{"formula": "La8Sn5Te", "sg": "I-4", "case": "neutral Sn antisite on the La site (site 1 of 2), 28-atom supercell, referenced to the pure elements", "xc": "r2SCAN+SOC", "remark": "doubtful: it includes the strain energy of another functional's geometry", "defect formation enthalpy ΔHf [eV]": 1.32}
{"formula": "Au3Cu12Zn10Ag2", "sg": "C2/m", "case": "small pair separation", "xc": "HISS", "remark": "doubtful", "mean density of states in a window of roughly ±0.4 eV centred on EF [states/eV per atom]": 0.250}
{"formula": "Sc2AgAuSn2S8", "sg": "Imm2", "xc": "DFT (PBEsol)", "transverse sound velocity vt of the polycrystalline aggregate [km/s]": 2.174, "Debye temperature from elastic wave velocities [K]": 262.1}
{"formula": "Mo3Si5C8", "sg": "R3m", "xc": "DFT (r2SCAN)", "mean density of states in a window of roughly ±0.4 eV centred on EF [states/eV per atom]": 0.338}
{"formula": "copper(II) tantalate (CuTa2O6)", "sg": "Immm", "case": "substitutional Li on the Cu site (site 2 of 2), sublattice concentration 1/4", "xc": "DFT (PBEsol)", "energy of substitution [eV]": -2.47}
{"formula": "ordered VW0.5Mo0.5Te4", "sg": "P3m1", "case": "neutral vacant vanadium site (site 1 of 2), 48-atom supercell, referenced to the pure elements", "xc": "r2SCAN+rVV10", "remark": "doubtful", "defect formation enthalpy ΔHf [eV]": 2.83}
{"formula": "SrIrZn2", "sg": "P6_3/mmc", "xc": "SevenNet-l3i5 (machine-learned potential)", "softest optical mode frequency at q = 0 (negative if unstable) [cm⁻¹]": 27.18}
{"formula": "bismuth orthovanadate (BiVO4)", "sg": "Pbcn", "case": "(010) slab, thickness t = 11.9 Å", "xc": "rMS-RPBEl", "remark": "doubtful: it includes the strain energy of another functional's geometry", "specific surface energy [J/m²]": 0.13}
{"formula": "Hf3Ti2Pt3", "sg": "P6_3/mcm", "case": "neutral vacant Ti site, simulation box of 32 atoms", "xc": "DFT (r2SCAN)", "average displacement of first-nearest-neighbor atoms away from the defect site [Å]": -0.072, "displacement d_max of the most displaced host atom [Å]": 0.317}
{"formula": "A15 Nb3Pt", "sg": "Pm-3n", "case": "Rh substituting for Pt, 1 in 8", "xc": "r2SCAN+SOC", "energy of substitution [eV]": 0.57}
{"formula": "Lu2SnTe", "sg": "I-42d", "xc": "DFT (PBEsol)", "highest Γ-point phonon frequency of the simulation cell [cm⁻¹]": 166.3}
{"formula": "MoSSe", "sg": "Pmma", "case": "neutral vacant Se site, 24-atom supercell, referenced to the pure elements", "xc": "PET-MAD-S 1.6+D3(BJ) (machine-learned potential)", "defect formation enthalpy ΔHf [eV]": 2.89}
{"formula": "barium molybdate (BaMoO4)", "sg": "P2_1/m", "xc": "HISS+SOC", "theoretical direct gap Eg,dir [eV]": 6.591, "expt.": "BaMoO4 (I41/a): optical gap = 4.43 eV (at an unstated temperature, by optical absorption, on a single crystal)"}
{"formula": "CoPt5", "sg": "Cmmm", "xc": "DFT (PBEsol)", "mean density of states in a window of roughly ±0.2 eV centred on EF [states/eV per atom]": 1.312, "spin polarization near the Fermi level [%]": -31.07, "largest single-site spin moment (m_max) [Bohr magnetons]": 2.071}
{"formula": "Au4In", "sg": "I4/m", "case": "(100) slab, thickness t = 9.9 Å", "xc": "r2SCAN+D3(BJ)", "specific surface energy [J/m²]": 1.22}
{"formula": "Ti2Ru3Ga", "sg": "P4/mmm", "xc": "optPBE-vdW", "mean density of states in a window of roughly ±0.2 eV centred on EF [states/eV per atom]": 0.391}
{"formula": "Hf5SnSb2", "sg": "I4/mcm", "case": "(101) slab, thickness t = 12.5 Å", "xc": "DFT (r2SCAN)", "mean density of states in a window of roughly ±0.2 eV centred on EF [states/eV per atom]": 0.705}
{"formula": "ordered HfTa0.5Nb0.5Ge", "sg": "Immm", "case": "(100) slab, thickness t = 7.6 Å", "xc": "DFT (r2SCAN)", "work function [eV]": 4.11}
{"formula": "MnFe4", "sg": "Fmmm", "case": "(001) slab, thickness t = 9.9 Å", "xc": "rMS-RPBEl", "magnetic moment [Bohr magnetons per atom]": 2.08}
{"formula": "NbWMo2", "sg": "F-43m", "case": "(110) slab, thickness t = 4.5 Å", "xc": "DFT (PBEsol)", "mean density of states in a window of roughly ±0.2 eV centred on EF [states/eV per atom]": 1.057}
{"formula": "Cd8Se7Te", "sg": "Pm", "case": "S substituting for Se (site 4 of 5), 1 in 14", "xc": "DD-RSH-CAM+SOC", "theoretical widest band gap in the vicinity of the Fermi level [eV]": 1.451, "theoretical electronic gap between occupied and empty levels [eV]": 1.451}
{"formula": "NaTbS2", "sg": "R-3m", "xc": "PBEsol+SOC", "magnetic moment [Bohr magnetons per atom]": 1.48}
{"formula": "V2ZnN", "sg": "P63/mmc", "case": "(10-10) surface, 5.0 Å film", "xc": "DFT (PBEsol)", "theoretical energy gap [eV]": 0.00}
{"formula": "Ga2Al2N3As", "sg": "Cm", "case": "neutral Al antisite on the Ga site (site 4 of 4), simulation box of 32 atoms", "xc": "DFT (r2SCAN)", "displacement d_max of the most displaced host atom [Å]": 0.070}